Simulation summary

Compound; Symmetry; System; Theory; Cell volume per atom [Å³ per atom]; experiment
AlRu2Ta; #119; -; r2SCAN+rVV10; 14.6; -
GeO4Sn; #14; -; PBEsol; 9.9; -
Ca2CdSe2Te4Zn3; #5; -; vdW-DF2; 35.2; -
In2GeO; R-3m; -; LDA; 18.6; -
FrScTe2; #194; -; PBEsol; 35.1; -
A-type La2O3; -; -; PBEsol; 16.0; La2O3 (Ia-3): volume = 18.62 Å³/atom (diffraction)
Al3CoCuNi; #156; biaxially strained by +1.6% in the (11-20) plane; r2SCAN+rVV10; 12.1; -
Zr3TaN4; Pmm2; -; r2SCAN+SOC; 11.6; -
Al3As2BN2; #8; -; PBEsol; 13.9; -
K2Pb2Se3; #12; -; TM; 36.5; -
F6PtSc; #2; -; PET-OMat-S (machine-learned potential); 15.0; -
Au2LiSi; #225; -; PET-OMat-S (machine-learned potential); 15.6; -